Simulation summary

According to HSE, tetragonal Co₂CuRu (I-4m2) has a calculated band gap of 0.0 eV. At the rVV10 level, FeNb2Te6 (C2/m) shows a calculated band gap of 0.0 eV. At the GGA-PBEsol level, a (1 0 0) slab of tetragonal CuPd₂Zr (I4/mmm) (t_film = 5.9 Å) shows a calculated band gap of 0.0 eV. According to r²SCAN, a (0 1 0) slab of triclinic Ir₂MnNi₆ (P-1) (t_film = 8.5 Å) (remark: not the ground state) has a calculated band gap of 0.0 eV. According to GGA-PBEsol, a (1 0 0) slab of tetragonal Al₃GaLa (I4mm) (t_film = 10.6 Å) has a calculated band gap of 0.0 eV. According to HSE, a (10-10) slab of hexagonal MnSn₂Y₆ (P-62m) (t_film = 14.0 Å) has a calculated band gap of 0.0 eV. According to N12-SX, PtNiS4 (P2/m) has a calculated band gap of 0.0 eV. According to HSE, tetragonal ordered ZnS₀.₈Se₀.₂ (I-4) has a calculated band gap of 3.1 eV. According to r²SCAN, an ultrathin sheet of monoclinic ordered MoSe₀.₅Te₁.₅ (C2/m) (2-layer) has a calculated band gap of 1.1 eV. According to r²SCAN+SOC, the (11-20) surface of TaMo5 (P-3m1) (8.9 Å film) has a calculated band gap of 0.0 eV. According to vdW-DF-cx, a (1 1 0) slab of tetragonal BaLa₃ (P4/mmm) (t_film = 7.9 Å) has a calculated band gap of 0.0 eV. At the HSE level, a (0001) slab of C40 niobium digermanide (t_film = 11.3 Å) shows a calculated band gap of 0.0 eV. Experiment gives bulk NbGe2 (CrSi2 type, P6222) a band gap of 0 eV (metallic, no gap). According to r²SCAN+D3(BJ), CaAg2GeS4 (I222) has a calculated band gap of 0.6 eV. At the HSE level, a (110) thin film of As₂Cs₂Ga₂O (approximately 8 Å thick, indexed in the ordered unit cell, with Tl on the outermost Cs sites) shows a calculated band gap of 2.0 eV. According to HSE, rhombohedral Cu₂NiSr (R3m) has a calculated band gap of 0.0 eV. According to HSE, orthorhombic Bi₂CaMg₂ (Fmmm) has a calculated band gap of 0.2 eV. At the HSE level, orthorhombic BiCaIO₂ (Cmcm) shows a calculated band gap of 3.8 eV. At the HSE level, a (110) thin film of AgRhTi₄ (roughly 8 angstroms thick) shows a calculated band gap of 0.0 eV. At the HISS level, a (1 0 0) slab of tetragonal CaGeSr (P4/nmm) (t_film = 17.1 Å) shows a calculated band gap of 0.6 eV. According to HSE, a (1 1 0) slab of tetragonal AgSc₂Zr₂ (I4/mmm) (t_film = 4.5 Å) has a calculated band gap of 0.0 eV. According to GGA-PBEsol, a (1 1 1) slab of L12 Pd₃Pu (Pm-3m) (t_film = 9.3 Å) has a calculated band gap of 0.0 eV. Experiment gives bulk Pd3Pu (AuCu3 type, Pm-3m) a band gap of 0 eV (a metal, no gap). According to GGA-PBEsol, monoclinic CoCu₂GeO₅ (C2/m) has a calculated band gap of 0.0 eV. At the GGA-PBEsol level, monoclinic Ni₈P₂Sc (C2/m) shows a calculated band gap of 0.0 eV. At the r²SCAN level, a (1 0 0) slab of tetragonal Ba₄BiOSb (I4mm) (t_film = 10.4 Å) shows a calculated band gap of 0.6 eV. According to r²SCAN, a (0 0 1) slab of monoclinic O₆Si₂Zr (C2/c) (t_film = 10.2 Å) has a calculated band gap of 4.3 eV. At the HISS level, a (010) thin film of CrIrNi (approximately 8 Å thick, indexed in the ordered unit cell, with W on the outermost Cr sites) shows a calculated band gap of 0.0 eV. At the HSEsol level, a (11-20) slab of trigonal N₃ScY₂ (P-3m1) (t_film = 5.0 Å) shows a calculated band gap of 0.7 eV. According to HSE12, orthorhombic AlSb (aluminum antimonide) (Cmcm) has a calculated band gap of 0.0 eV. Experiment gives AlSb (phase not stated) a band gap of 1.6 eV (indirect, conduction minimum at X). According to GGA-PBEsol, the (11-20) surface of mitrofanovite Pt3Te4 (R-3m) (8.0 Å film) has a calculated band gap of 0.0 eV. Experimentally, bulk Pt3Te4 (trigonal layered mitrofanovite, R-3m) has a band gap of 0 eV (metallic, no gap). At the HSE level, a (11-20) slab of rhombohedral C₃Nb₂TaTi (R3m) (t_film = 4.7 Å) shows a calculated band gap of 0.0 eV. According to GGA-PBEsol, the (100) surface of Nb4Pt (Fmmm) (6.9 Å film) has a calculated band gap of 0.0 eV. At the LDA level, orthorhombic CdPb₃Te₄ (Cmmm) shows a calculated band gap of 0.0 eV.